Computed values

## PbCdSeTe [R3m], arsenic on the tellurium site (As_{Te}), 1 in 7
HSE06 hybrid DFT results
remark: doubtful: it includes the strain energy of another functional's geometry
energy of substitution: 2.10 eV

## Y₂Sc₄Ge₃O₂ [I4/mmm], neutral germanium vacancy defect (Vac_{Ge}) (8-fold site), 33-atom cell, from the pure elements
PET-OMat-S (machine-learned potential) results
ΔEf: 3.36 eV

## Li₂O [Fm3̄m], cadmium on the lithium site (Cd_{Li}), 2.5% Cd
MVS results
total spin magnetic moment of the cell: 0.998 μ_B
maximum local spin moment: 0.196 μ_B

## NiCu₃ [Pmmn], (001)-oriented surface, 8.6 Å film
EAM (force field) results
E_surf: 2.23 J m-2

## YPtZnAl₂ [I4mm], (100)-oriented surface, 8.2 Å film
HSE06 hybrid DFT results
work function φ: 4.20 eV

## Sc₃Ga [Pm3̄m], neutral oxygen interstitial defect (Oᵢ), 32-atom cell
HSE06 hybrid DFT results
near-Fermi-level density of states (DOS, window half-width ≈ 0.4 eV): 1.023 states/eV per atom

## Zr₂TiO₆ [P4₂/mnm], (101)-oriented surface, 8.5 Å film
HISS results
VBM depth below vacuum: 9.51 eV

## Ba₃MgGe₂ [Ibam], (010)-oriented surface, 7.7 Å film
HSE12+SOC results
computed minimum direct band gap: 0.583 eV

## KBrF₄ [I4/mcm], neutral native fluorine interstitial (Fᵢ), 24-atom cell
r2SCAN+D4 results
computed widest DOS gap near the Fermi level EF: 3.528 eV
computed energy gap between occupied and unoccupied states: 0.183 eV

## KCl₃ [P1̄], (001)-oriented surface, 15.2 Å film
MACE-MPA-0 (machine-learned potential) results
E_surf: 0.01 J m-2

## WMo₆ [I4/mmm], (101)-oriented surface, 9.3 Å film
HISS results
near-Fermi-level density of states (DOS, window half-width ≈ 0.2 eV): 0.563 states/eV per atom

## Pb₂Cd₂S₃Te [Pm]
HSE06 hybrid DFT results
computed widest DOS gap near the Fermi level EF: 1.638 eV
computed energy gap between occupied and unoccupied states: 1.638 eV

## Ca₂AuGa [Amm2], (010)-oriented surface, 4.1 Å film
r2SCAN meta-GGA results
computed electronic band gap: 0.00 eV

## Nb₂W₂Mo₃ [C2/m], (100)-oriented surface, 5.0 Å film
GGA-PBEsol results
near-Fermi-level density of states (DOS, window half-width ≈ 0.2 eV): 1.244 states/eV per atom

## CdZn₂S₃ [P31m]
HSE06 hybrid DFT results
formation enthalpy: -0.89 eV per atom

## MgHfZrZn [P4mm]
BLYP results
near-Fermi-level density of states (DOS, window half-width ≈ 0.4 eV): 0.759 states/eV per atom

## Sr₅O₄ [I4/m], (100)-oriented surface, 8.2 Å film
r2SCAN meta-GGA results
E_surf: 0.64 J m-2

## Na₂LiTlCl₆ [R3]
DFT-LDA results
computed widest DOS gap near the Fermi level EF: 3.672 eV
computed energy gap between occupied and unoccupied states: 2.454 eV

## NiAl₅ [P4/mmm]
HSE06 hybrid DFT results
computed electronic band gap: 0.00 eV

## InGa₄As₅ [Cm], (010)-oriented surface, 8.1 Å film
r2SCAN+D3(BJ) results
VBM depth below vacuum: 5.20 eV

## V₉Te₂Se₆ [P1]
MACE-MPA-0 (machine-learned potential) results
mean atomic volume: 18.4 A^3/atom

## Zr₂Rh₃Si [R3̄m], neutral antisite rhodium on the silicon sublattice (Rh_{Si}), 24-atom cell, from the pure elements
WC results
remark: doubtful: it includes the strain energy of another functional's geometry
ΔEf: 1.81 eV

## BaMg₂O₃ [Immm], (100)-oriented surface, 3.5 Å film
HSE06 hybrid DFT results
CBM depth below vacuum: 1.53 eV

## BaSrPtSi [R3m], (112̄0)-oriented surface, 6.4 Å film
HSE06 hybrid DFT results
work function φ: 2.66 eV

## Fe₂PtPdNi₂ [P4/mmm], (110)-oriented surface, 5.6 Å film
GGA-PBEsol results
E_surf: 2.30 J m-2

## Cr₈N [P4₂/mnm], (100)-oriented surface, 8.2 Å film
GGA-PBEsol results
near-Fermi-level density of states (DOS, window half-width ≈ 0.2 eV): 1.086 states/eV per atom

## SrAu₆Ge [R3̄m]
GGA-PBEsol results
formation enthalpy: -0.24 eV per atom

## Ba2Sr6Ca [C2/m], (100) surface, 6.2 Å film
DFT-LDA results
computed electronic band gap: 0.00 eV

## Mg₃PdCu [Cmcm], neutral antisite copper on the magnesium sublattice (Cu_{Mg}) (site 2 of 3), 30-atom cell, from the pure elements
GGA-PBEsol results
ΔEf: 0.65 eV

## TaPdZn₂ [P4/mmm]
r2SCAN meta-GGA results
lattice parameter a: 2.908 Å
lattice parameter c: 7.018 Å
density ρ: 11.70 g/cm3
mean nearest-neighbor separation: 2.660 Å
shortest interatomic distance d_min: 2.616 Å

## Ruddlesden–Popper Sr₃Ti₂O₇, antimony on the titanium site (Sb_{Ti}), 1 in 8
r2SCAN meta-GGA results
remark: doubtful: the moment doesn't fit the electron count, so bands are partly filled on this k-mesh
computed widest DOS gap near the Fermi level EF: 2.515 eV
computed energy gap between occupied and unoccupied states: 0.000 eV
expt.: undoped Sr3Ti2O7 (I4/mmm): band gap 3.22 eV (powder, photoelectrochemical photocurrent spectrum)

## NaAgIn₂Te₄ [I4̄2m]
r2SCAN meta-GGA results
computed electronic band gap: 0.65 eV